MgZnTe2 (P3m1), (11-20) surface, 13.4 Å film by PBEsol → calculated smallest direct gap 1.835 eV
TaNb2Si6 (C222) by revTPSS → density of states within about 0.4 eV of the Fermi level 0.313 states/eV per atom
alpha-Sn (Fd-3m), neutral O interstitial, 32-atom cell by LDA → density of states within about 0.4 eV of the Fermi level 0.081 states/eV per atom
NiPt3Si4 (I4mm), neutral vacancy on the Pt sublattice (6-fold site), 32-atom simulation cell, with respect to the elemental phases by PBE → formation energy 2.12 eV
CrTaO4 (Pmn2_1), (100) face, film thickness 7.6 Å by WC → net magnetic moment 0.50 μB per atom
FeCo (Pm-3m) by PBEsol → largest spin moment on one atom 2.685 μB, Drude plasma energy (mean over directions) 6.349 eV, resistivity times mean free path, ρλ (mean over directions) 7.159 10⁻¹⁶ Ω m² [experimental value: ordered moment = 3 μB (CuZn type, for Fe, ordered state)]
zircon-type ZrSiO4, (110) face, film thickness 9.4 Å by PBE0@PBE → calculated band gap 7.15 eV [experimental value: bulk ZrSiO4 (I41/amd): band gap = 7.1 eV (estimate from synchrotron-excited luminescence spectra)]
TiVGeSi3 (C2) by PBEsol → density of states within about 0.4 eV of the Fermi level 0.367 states/eV per atom
HfSSe (P3m1), two-dimensional crystal, 2L by HSE06@PBE → electron affinity 4.69 eV
Li4PCl (R-3m) by PBE → shear modulus (Hill average) 17.86 GPa, Young's modulus (Hill average) 42.64 GPa, elastic constant C11 66.43 GPa, elastic constant C12 11.65 GPa, elastic constant C13 6.50 GPa
CsKRb2Zr2F12 (P3m1) by r2SCAN → energy of mixing from CsRbZrF6 and KRbZrF6 in the P-3m1 structure 2.172 meV/atom
SrYCoO4 (I4mm) by PBEsol → lattice constant a 3.698 Å, lattice constant c 11.87 Å
K3Cl2Br (P-6m2), neutral vacancy on the K sublattice (next to 6 Cl), 24 atoms/cell by PBE → net spin moment of the cell 0.911 μB, largest spin moment on one atom 0.142 μB
HfSnSe4 (I4_1/a) by PBEsol → volume 23.9 Å³ per atom
La3Ga (Pm-3m), (111) face, film thickness 8.6 Å by LDA (VWN) (remark: doubtful: it includes the strain energy of another functional's geometry) → surface energy 0.92 J/m²
ordered Mg0.5Hg0.5S (P4/mmm) by PBE → volume 20.0 Å³ per atom